Computed values

Al2GeSiO7 in Cm
functional: GGA-PBE
calculated minimum vertical band gap: 3.524 eV

BiSbS3, two-dimensional (2D) nanosheet
functional: HSE06@PBE
calculated minimum vertical band gap: 1.738 eV

orthorhombic germanium oxide in C222_1
functional: HSEsol
calculated minimum vertical band gap: 5.106 eV
experiment: GeO2 (rutile, P42/mnm): band gap 4.68 eV

In5Al2SbAs6 in Imm2
functional: PBE0
calculated minimum vertical band gap: 1.155 eV

hexagonal silicon carbide in P-6m2, P-6m2 starting geometry
functional: LDA
calculated minimum vertical band gap: 1.806 eV
experiment: SiC (cubic, F-43m): smallest direct gap 6.0 eV (300 K)

quartz-type gallium orthophosphate, (0001) in-plane biaxial strain of +3.6%
functional: HSE06@PBE
calculated minimum vertical band gap: 6.802 eV
experiment: unstrained GaPO4 (P3121): band gap 7.1 eV

CdSnGe2O7 in C2, -2% uniaxial strain along [100]
functional: r²SCAN
calculated minimum vertical band gap: 2.725 eV

tetragonal Sr2HfSnO6 in I4/m, uniaxial strain ε = -1% along [110]
functional: HSE06@PBE
calculated minimum vertical band gap: 6.423 eV

cubic sodium hexafluorogallate in Fm-3m
functional: SCAN
calculated minimum vertical band gap: 6.400 eV

trigonal In2PAs in P3m1
functional: r2SCAN+D4
calculated minimum vertical band gap: 0.561 eV

trigonal Ga7AlP8 in P3m1
functional: HSE06@PBE
calculated minimum vertical band gap: 2.207 eV

trigonal InAlN2 in P3m1, under uniaxial strain of +2.25% in the [1-100] direction, other dimensions fixed
functional: HSE06@PBE
calculated minimum vertical band gap: 1.984 eV
experiment: Al0.5In0.5N (alloy, wurtzite, P63mc): optical gap 2.56 eV (film, sputtered on sapphire, degenerate n-type 10^20-10^21 cm-3, Burstein-Moss shifted)